DFT-PBEsol predicts that monoclinic Au₂Co₂TeO₆ (space group C2/m) (+4.5% biaxial strain in the (010) plane) has a volume per atom of 14.2 Å³ per atom.
DFT-HSE06 gives kesterite Cu₂ZnGeS₄ a theoretical minimum direct energy gap of 1.954 eV and a median of the energy distribution of optical transitions of 6.360 eV. In the lab, it shows a band gap of 2.25 eV (single crystal, spectroscopic ellipsometry at room temperature).
DFT (LDA) gives SnGe2S4Te2 (space group Cm) (on the lattice of Ti2SnS4Te2) a DOS near E_F (about ±0.2 eV) of 0.290 states/eV per atom.
DFT-r2SCAN gives ZnInGaSe3Te (space group P1) a reciprocal of the direction-averaged inverse hole effective mass of 0.326 m_e.
r²SCAN+rVV10 predicts that monoclinic Ca₄Pd₃PtZn₂ (space group C2) has a formation enthalpy of -0.74 eV/atom.
DFT-r2SCAN gives cubic MoCd₆ (space group Fm-3m) a B_0 of 82 GPa.
DFT-PBEsol gives cubic LaCu₅ (space group F-43m) a volume per atom of 14.8 Å³ per atom.
DFT-PBEsol predicts that MgCd5S6 (space group C222) has a theoretical minimum direct energy gap of 1.356 eV.
MACE-MPA-0 (machine-learned potential) gives TiGeO4 (space group C2/m) (C2/m order with 25% unlike pairs) a volume per atom of 11.3 Å³ per atom.
v2-sregTM predicts that monoclinic Fe₂PdPtTe₈ (space group C2/m) (+2% biaxial strain in the (001) plane) has a DOS near E_F (about ±0.4 eV) of 0.523 states/eV per atom, a near-E_F spin polarization of -27.31 % and a max. atomic spin moment m_s of 1.177 μB.
DFT-r2SCAN gives tetragonal Y₃Ru₂In (space group P4/mmm) (+1% uniaxial strain along [100]) a c-axis length of 10.90 Å, a crystallographic density D_x of 7.340 g/cc, an average nearest-neighbor distance ⟨d_NN⟩ of 2.991 Å, a shortest Y–X distance (X in the first shell) of 2.917 Å, a longest Y–X distance (X = first-shell neighbor) of 3.500 Å and a mean transverse normal strain of -0.324 %.
DFT-r2SCAN gives hexagonal CaMg₆Lu (space group P-6m2) a formation enthalpy of -0.03 eV/atom.
TASK gives rhombohedral FrCrTe₂ (space group R-3m) a max. atomic spin moment m_s of 3.756 μB.
DFT-PBEsol predicts that cubic Sc₆In₂N (space group Fm-3m) (+3% biaxial strain in the (111) plane) has a DOS near E_F (about ±0.2 eV) of 0.923 states/eV per atom, an energy difference ΔE with respect to the unstrained lattice of 19.24 meV atom⁻¹ and an average in-plane stress (σ_xx + σ_yy)/2 (tensile > 0) of 5.008 GPa.
SevenNet-l3i5 (machine-learned potential) gives orthorhombic SrFe₂O₄ (space group Imma) (remark: without LO-TO splitting) a highest Γ-point phonon frequency of 643 cm⁻¹.
DFT-PBEsol gives tetragonal MoRhNiAg (space group P4mm) a crystallographic density D_x of 10.95 g/cc, an average nearest-neighbor distance ⟨d_NN⟩ of 2.592 Å, a unit-cell parameter a of 2.646 Å, a c-axis length of 7.916 Å and a ⟨d_NN⟩ (Mo site, 12-fold coordination) of 2.720 Å.